First-principles data

Task: estimate the r2SCAN result for a (011)-oriented surface of orthorhombic K2GdBr5 in Pnma.
Answer: valence band maximum below the vacuum level 6.43 eV

Task: estimate the r2SCAN result for a (001)-oriented surface of tetragonal AgHg2BS4 in I-42m.
Answer: valence band maximum below the vacuum level 5.20 eV

Task: estimate the r2SCAN result for the (10-10) surface of Nd3BeAlSe3S4 in P63mc (remark: 4f levels left out).
Answer: valence band maximum below the vacuum level 6.11 eV

Task: estimate the r2SCAN+rVV10 result for the (100) surface of BaCaGeO4 in Pnma.
Answer: valence band maximum below the vacuum level 3.85 eV

Task: estimate the r2SCAN+U+rVV10 result for a (100)-oriented surface of monoclinic Fe2O3 in C2/m.
Answer: valence band maximum below the vacuum level 6.27 eV
As measured, Fe2O3 (hematite (alpha, corundum type), R-3c) has an ionisation energy of 6.6 eV (film, photoelectron spectroscopy).

Q: What does r2SCAN give for the (11-24) surface of BaAuSb in P63/mmc?
A: The valence band maximum below the vacuum level is 3.51 eV.

Q: What does r2SCAN give for a (100)-oriented surface of cubic NaBaScWO6 in F-43m?
A: The valence band maximum below the vacuum level is 4.73 eV.

Task: estimate the r2SCAN result for the (100) surface of Sr2MgWO6 in I4/m.
Answer: valence band maximum below the vacuum level 5.99 eV